Calculated properties

r2SCAN+SOC gives orthorhombic Ti<sub>2</sub>VC<sub>3</sub> in Immm a ΔH<sub>f</sub> of -0.90 eV per atom.
r2SCAN gives monoclinic Pt<sub>3</sub>TeS<sub>5</sub> in Cm (under uniaxial strain of +3% in the [010] direction) a density of electronic states g(E) within roughly 0.2 eV on either side of the Fermi level of 0.117 states/eV per atom.
HSE06 predicts that tetragonal CaAgPO<sub>4</sub> in I-4 has a conduction-band effective mass of 0.57 m0.
PBEsol gives orthorhombic NbRuNiCu in Pmmm a Θ<sub>D</sub> (elastic) of 457.8 K.
r2SCAN predicts that tetragonal Ra<sub>2</sub>MgF<sub>6</sub> in I4/mmm (in the Ba<sub>2</sub>MgF<sub>6</sub> lattice) has an average nearest-neighbor distance of 2.253 Å and a ⟨d⟩ from the Ra site to its 12 NNs of 2.888 Å.
PBEsol+DMFT predicts that tetragonal ordered Ni<sub>2</sub>Ge<sub>0.5</sub>Si<sub>0.5</sub> in P4/mmm has a calculated bandgap of 0.00 eV.
r2SCAN gives RuCd2 in P4/mmm a largest local magnetic moment (spin contribution) of 0.574 μB, a free-carrier plasma energy averaged over all directions of 4.813 eV, an intraband plasma energy for polarisation parallel to the basal plane of 4.915 eV, an ω<sub>p</sub> ∥ c of 4.601 eV, a ρ<sub>0λ</sub> averaged over transport directions of 13.03 10⁻¹⁶ Ω m² and a resistivity–mean free path product in the basal plane of 13.19 10⁻¹⁶ Ω m².
optB86b-vdW gives Sc2AlO in P63/mmc a cell volume per atom of 15.6 Å³/atom.
HSE06 predicts that ScO2 in C2/m (-1.5% uniaxial strain along [100]) has a cell volume per atom of 10.4 Å³/atom.
LDA gives GaB3N4 in P-43m a conduction-band effective mass of 0.53 m0.
PET-MAD-S 1.6 (machine-learned potential) gives orthorhombic IrAsTe in Pca2<sub>1</sub> a ΔH<sub>f</sub> of -0.51 eV per atom.
r2SCAN+rVV10 gives SrLa2SnO6 in R3 a directionally averaged hole effective mass (harmonic mean) of 1.531 m0.
HSE06 predicts that tetragonal ordered Sn<sub>0.5</sub>Si<sub>0.5</sub>O<sub>2</sub> in I-4 (-3.6% uniaxial deformation along [100], cell otherwise fixed) has an average nearest-neighbor distance of 1.671 Å, a minimum distance from O to its nearest neighbors of 1.619 Å and a largest O–ligand distance in the first coordination shell of 1.622 Å.
r2SCAN gives sodium chloride (+1.6% (110) biaxial strain) a cell volume per atom of 22.3 Å³/atom. When unstrained NaCl (Fm-3m) is measured, the volume is 22.43 Å³/atom (diffraction).
r2SCAN gives trigonal discandium carbide in P-3m1 (-0.5% (0001) biaxial strain) a lattice parameter a of 3.306 Å, a unit cell dimension c of 5.666 Å, a calculated density of 3.156 g cm⁻³, an average nearest-neighbor distance of 2.273 Å, a minimum distance from C to its nearest neighbors of 2.273 Å and a largest C–ligand distance in the first coordination shell of 2.273 Å.
optB88-vdW gives rhombohedral SnReS<sub>4</sub> in R3m a density of electronic states g(E) within roughly 0.2 eV on either side of the Fermi level of 0.410 states/eV per atom.